DFT results

ZrAuGa in Pnma was studied in DFT (PBEsol), where its D(E) averaged from about 0.4 eV below to about 0.4 eV above EF equals 0.391 states/eV per atom, its Voigt–Reuss–Hill shear modulus equals 73.61 GPa, its Hill-averaged Young's modulus equals 189.5 GPa, its Poisson's ratio νH in the Hill approximation equals 0.287, its polycrystalline longitudinal elastic wave velocity vl equals 4.681 km/s and its transverse elastic wave velocity in the polycrystal equals 2.558 km/s.
The (110) face of Hf-Zr-Zn compound HfZr4Zn in P4/mmm (4.4 Å thick layer) was studied in r2SCAN meta-GGA, where its mean nearest-neighbor separation equals 2.873 angstrom, its separation of the film's two opposite outermost atomic planes equals 2.122 angstrom and its shortest interatomic distance d_min equals 2.802 angstrom.
Within HSE06 hybrid DFT, K2CdSbH in P2_1/m is found to have a calculated minimum direct band gap of 1.550 eV.
Within r2SCAN+rVV10, Br substituting for Te (site 2 of 6) in Be3CdZn2Te6 in P3m1 (1 in 24) (remark: doubtful: the moment doesn't fit the electron count, so bands are partly filled on this k-mesh) is found to have a M_tot per cell of 0.557 Bohr magnetons and a maximum atom-resolved spin moment of 0.041 Bohr magnetons.
Within DFT (PBEsol), Sc-site Hf (site 1 of 3) in scandium manganese sulfide Sc3MnS6 in R3 (site fraction 1/9) is found to have a substitutional energy of 0.2 eV.
Within DFT (PBEsol), the Sr-Mg-Ag compound Sr2MgAg in P4/mmm is found to have a D(E) averaged from about 0.4 eV below to about 0.4 eV above EF of 0.803 states/eV per atom.
A neutral Co vacancy in Ag-Cu-Co-Sn compound Ag3CuCo2Sn2 in R-3m (vs. pure elements, 32 atoms/cell) was studied in DFT (PBEsol), where its formation energy equals -0.5 eV.
Measurements on undoped MnGa2Se4 (defective chalcopyrite, I-4) find a band gap of 2.67 eV (single crystal, 0 K, temperature-dependent optical absorption). Within vdW-DF-cx, Ag substituting for Mn in MnGa2Se4 in I-4 (1 in 5) is found to have a calculated largest Eg near the Fermi energy of 1.070 eV and a calculated HOMO-LUMO gap of 0.000 eV.
L21 TiFe2Si was studied in DFT (PBEsol), where its bulk modulus K equals 251 GPa.
A neutral N vacancy (site 2 of 2) in In6N2PAs3 in P1 (24-atom cell, from the pure elements) was studied in r2SCAN meta-GGA, where its formation energy equals 0.6 eV.
Within r2SCAN meta-GGA, the Ag-Au-In compound AgAu5In2 in C2 is found to have an E_form of -0.1 eV/atom.
Within PBEsol+DMFT, HfZrCoSi2 in I-4m2 is found to have a long-time d-shell moment in the paramagnet (maximum over sites) of 0.558 Bohr magnetons, a max. instantaneous d moment of 1.521 Bohr magnetons and a quasiparticle mass enhancement of 1.425.
Within r2SCAN+D4, MgCd2STe2(11-20) in P3m1 (11.0 Å thick layer) is found to have an electron affinity χ of 3.8 eV.
The neutral H interstitial in potassium tantalum oxide KTaO3 in Pm-3m (vs. pure elements, 40 atoms/cell) was studied in DFT (PBEsol) (remark: doubtful), where its formation energy equals 1.0 eV.
Ba4SbBiO in I4mm was studied in DFT (PBEsol), where its mean atomic volume equals 36 Å³/atom.
The (11-20) face of Co-Pt-Ni compound Co3PtNi2 in P3m1 (6.4 Å thick layer) was studied in HSEsol (remark: doubtful: it includes the strain energy of another functional's geometry), where its specific surface energy equals 1.9 J m-2.